PET-OMat-S (machine-learned potential) gives Zn3Cd3S2Se4 (space group P3m1, #156) (uniaxial [1-100] strain of +1.6%) (remark: without LO-TO splitting) an ω_max(Γ) of 299 cm-1.
HISS predicts that Ga3InAs4 (space group Pmm2, #25) (+1% (010) biaxial strain, out-of-plane dimension fixed) (remark: without LO-TO splitting) has an ω_max(Γ) of 271 cm-1.
r²SCAN gives GaAlTa8Ge2 (space group P422, #89) (-2.4% equibiaxial strain in (001)) (remark: without LO-TO splitting) an ω_max(Γ) of 418 cm-1.
GGA-PBEsol gives Ca4SeTe3 (space group R3m) (remark: without LO-TO splitting) an ω_max(Γ) of 233 cm-1.
HSE06+D3(BJ) predicts that Al2Se5 (space group C2/m) (-3% uniaxial strain along [010], other dimensions held) (remark: without LO-TO splitting) has an ω_max(Γ) of 476 cm-1.
GFN1-xTB (tight binding) predicts that Ge3Si3C2 (space group Pmm2, #25) (pressurized to 6 GPa) (remark: without LO-TO splitting) has an ω_max(Γ) of 565 cm-1.
optPBE-vdW gives ZnIrHfMg (space group F-43m, #216) (constrained to the MgTiIrZn lattice) (remark: without LO-TO splitting) an ω_max(Γ) of 310 cm-1.
PET-OMat-S (machine-learned potential) gives CrMnB2 (space group Amm2, #38) (remark: without LO-TO splitting) an ω_max(Γ) of 784 cm-1.
GGA-PBEsol gives Ni5Sc (space group Cmmm, #65) (remark: without LO-TO splitting) an ω_max(Γ) of 286 cm-1.
r²SCAN predicts that Pd3Hf5 (space group P4/mmm, #123) (constrained to the Hf5Ni3 lattice) (remark: without LO-TO splitting) has an ω_max(Γ) of 189 cm-1.
LDA predicts that PbAuSb (space group F-43m, #216) (remark: without LO-TO splitting) has an ω_max(Γ) of 92 cm-1.
r²SCAN predicts that Cs2CaCl2I2 (space group I4/mmm) (+1.5% uniaxial strain along [100]) (remark: without LO-TO splitting) has an ω_max(Γ) of 245 cm-1.
B3LYP gives AlGa3P2Sb2 (space group Cmm2, #35) ([001] axis strained by +4.5%, remaining dimensions unchanged) (remark: without LO-TO splitting) an ω_max(Γ) of 347 cm-1.
MACE-MPA-0+D3(BJ) (machine-learned potential) gives Ga4In3P6As (space group R3m, #160) (+1.5% equibiaxial strain in (0001)) (remark: without LO-TO splitting) an ω_max(Γ) of 361 cm-1.
r²SCAN predicts that Cu2CaSiS4 (space group I-42m, #121) (uniaxial [100] strain of +0.8%) (remark: without LO-TO splitting) has an ω_max(Γ) of 516 cm-1.
GGA-PBEsol predicts that SnNiIn (space group P42/mmc, #131) (remark: without LO-TO splitting) has an ω_max(Γ) of 199 cm-1.
MACE-MPA-0 (machine-learned potential) gives Ti5CN4 (space group P-6m2, #187) (remark: without LO-TO splitting) an ω_max(Γ) of 572 cm-1.
r2SCAN+D3(BJ) gives Sn2S3Te (space group Pm, #6) (constrained to the W2S3Te lattice) (remark: without LO-TO splitting) an ω_max(Γ) of 419 cm-1.
GGA-PBEsol predicts that LaTaN2O (space group Ima2) (remark: without LO-TO splitting) has an ω_max(Γ) of 899 cm-1.
MACE-MPA-0 (machine-learned potential) gives IrHf3Zr2 (space group R-3m, #166) (remark: without LO-TO splitting) an ω_max(Γ) of 154 cm-1.
MACE-MPA-0 (machine-learned potential) gives AuCa2As (space group R3m, #160) (remark: without LO-TO splitting) an ω_max(Γ) of 212 cm-1.
r²SCAN gives MgCa3F8 (space group Immm, #71) (constrained to the MgCd3F8 lattice) (remark: without LO-TO splitting) an ω_max(Γ) of 491 cm-1.
r²SCAN gives Ga4NP2As (space group R3m, #160) (remark: without LO-TO splitting) an ω_max(Γ) of 593 cm-1.
HSE predicts that SnSr2O4 (space group Cmce, #64) (pressurized to 2.5 GPa) (remark: without LO-TO splitting) has an ω_max(Γ) of 793 cm-1.
GGA-PBEsol predicts that YCaSeS (space group R3m, #160) (remark: without LO-TO splitting) has an ω_max(Γ) of 280 cm-1.
GGA-PBEsol predicts that TiV2CN2 (space group Cm) (remark: without LO-TO splitting) has an ω_max(Γ) of 660 cm-1.
GGA-PBEsol predicts that Mo2HfTaP4 (space group Amm2, #38) (remark: without LO-TO splitting) has an ω_max(Γ) of 424 cm-1.
GGA-PBEsol gives Pt2CsFr3H4 (space group Amm2, #38) (remark: without LO-TO splitting) an ω_max(Γ) of 1976 cm-1.
CAM-B3LYP predicts that SnO2 (space group Pbca, #61) (+0.5% equibiaxial strain in (001)) (remark: doubtful: this method may have relaxed the cell to another structure than the given one; without LO-TO splitting) has an ω_max(Γ) of 746 cm-1. In the lab, unstrained SnO2 (P42/mnm) shows a highest zone-centre phonon of 781 cm⁻¹ (Raman).
PET-MAD-S 1.6 (machine-learned potential) gives LiRbGeF6 (space group P312, #149) (remark: without LO-TO splitting) an ω_max(Γ) of 605 cm-1.
SG4 gives CsCd4P2As (space group P4/mmm) (on the lattice of CsMg4P2As) (remark: without LO-TO splitting) an ω_max(Γ) of 263 cm-1.
r²SCAN gives Cu3Rh2 (space group R-3m, #166) (+0.5% equibiaxial strain in (0001)) (remark: without LO-TO splitting) an ω_max(Γ) of 254 cm-1.